Simulation summary

Calculations on Hg2SnSiSb4 (I-4) with LDA (remark: without LO-TO splitting) yield a top zone-centre optical mode of 318 cm-1.
Measurements on unstrained HgSe (F-43m) find a highest zone-centre phonon of 133 cm⁻¹ (90 K, Raman scattering). Calculations on zinc-blende HgSe (F-43m) (-1.5% uniaxial strain along [111], other dimensions held) with Stillinger-Weber (force field) (remark: without LO-TO splitting) yield a top zone-centre optical mode of 220 cm-1.